compound & space group & system & observed & theory & remark & result \\
\hline
rock-salt SnSe & Fm$\bar{3}$m, #225 & - & volume = 27.27 Å³/atom (diffraction) & LDA & - & V/N 26 Å³ per atom \\
CuBiSe$_{2}$ & P3m1, #156 & - & - & PBE+D3(BJ) & - & V/N 26 Å³ per atom \\
Ga$_{5}$SbAs$_{6}$ & P3m1, #156 & - & - & GFN1-xTB (tight binding) & - & V/N 25 Å³ per atom \\
Li$_{2}$Co$_{3}$TaO$_{8}$ & R$\bar{3}$m, #166 & - & - & PBEsol & - & effective mass of electrons 2.00 m₀ \\
NaZn$_{2}$Al$_{2}$ & I4/mmm, #139 & +2.4% shear strain between [001] and [110] & - & LDA & - & density of states within about 0.2 eV of the Fermi energy 0.370 states/eV per atom; strain energy per atom 1.135 meV/atom; shear stress 0.759 GPa \\
Hf$_{2}$Au & I4/mmm, #139 & -2.25% uniaxial strain along [100] & - & revTPSS & - & density of states within about 0.2 eV of the Fermi energy 0.351 states/eV per atom; ⟨v$_{F}$⟩ 5.214 10⁵ m/s; strain energy per atom 4.670 meV/atom; uniaxial stress (tension positive) -3.569 GPa \\
VW$_{4}$Ge$_{3}$Si$_{7}$ & Cm, #8 & -2.4% biaxial strain in the (100) plane & - & PET-OMat-S (machine-learned potential) & - & strain energy per atom 24.58 meV/atom; mean in-plane stress (negative in compression) -12.29 GPa \\
Zn$_{3}$Sb$_{2}$ & P4$_{2}$/nmc, #137 & - & - & PET-OMat-S (machine-learned potential) & - & V/N 26 Å³ per atom \\
AlSb & F-43m & - & a = 6.136 Å (sphalerite, 298 K), density = 4.22 g/cm³ (zincblende) & PBE & - & a 6.232 Å; density ρ 4.082 g/cc; average nearest-neighbor distance 2.698 Å; shortest Al–neighbor distance in the first coordination shell 2.698 Å; distance from aluminum to the furthest atom in its first coordination sphere 2.698 Å \\
PbSiSb$_{2}$ & R3m, #160 & at 1 GPa & - & rev-vdW-DF2 & - & a 3.751 Å; unit-cell edge length c 29.38 Å; density ρ 6.662 g/cc; average nearest-neighbor distance 2.716 Å; shortest Pb–neighbor distance in the first coordination shell 3.163 Å; distance from lead to the furthest atom in its first coordination sphere 3.450 Å \\
Si$_{2}$CGe & Cm, #8 & +1% biaxial strain in the (010) plane & - & CHGNet 0.3.0 (machine-learned potential) & doubtful: it relaxed to a cell whose proportions differ from the given one's by over 8% & V/N 15 Å³ per atom \\
Mg$_{2}$SSe & P$\bar{4}$m2, #115 & -2% biaxial strain in the (001) plane & - & MACE-MPA-0+D3(BJ) (machine-learned potential) & - & strain energy per atom 3.006 meV/atom; mean in-plane stress (negative in compression) -1.026 GPa \\
HgInAlTe$_{4}$ & I$\bar{4}$, #82 & +2.4% uniaxial strain along [110] & - & MACE-MPA-0 (machine-learned potential) & - & V/N 36 Å³ per atom \\
CdHgSTe & P3m1, #156 & +1.6% biaxial strain in the (0001) plane & - & r²SCAN & - & strain energy per atom 3.311 meV/atom; mean in-plane stress (negative in compression) 1.151 GPa \\
WV$_{3}$SeTe$_{7}$ & Pm, #6 & on the lattice of WMo3SeTe7 & - & r²SCAN+rVV10 & - & density of states within about 0.4 eV of the Fermi energy 0.699 states/eV per atom \\
LaFeO$_{3}$ & Pm$\bar{3}$m, #221 & - & LaFeO3 (Pnma): volume = 12.11 Å³/atom (diffraction) & PET-OMat-S (machine-learned potential) & - & V/N 12 Å³ per atom \\